DFT results

Formula & Symmetry & Method & Computed E$_g$ [eV] & experiment \\
\hline
Cu$_2$LiNaO$_4$ & P$\bar{1}$, #2 & DFT-r2SCAN & 0.79 & - \\
CsBrF2 & P4/mmm & DFT-HSE06 & 4.23 & - \\
matlockite (lead chloride fluoride) & - & DD-r2SCANH with spin-orbit coupling & 5.05 & optical gap = 4.59 eV (single crystal, transmission edge) \\
PbThV2O8 & I-4 & DFT-HSE06 & 3.53 & - \\
KSrCeNbO6 & F-43m & DFT-HSE06 & 4.06 & - \\
AgLuS$_2$ & I4$_1$md, #109 & DD-r2SCANH with spin-orbit coupling & 2.22 & - \\
RhCoNa$_2$O$_4$ & P$\bar{3}$m1, #164 & r2SCAN+U & 1.33 & - \\
zirconium monosulfide (ZrS) & P4/nmm, #129 & DFT-r2SCAN & 0.00 & ZrS (NaCl type, Fm-3m): band gap = 0 eV (a metal, no gap) \\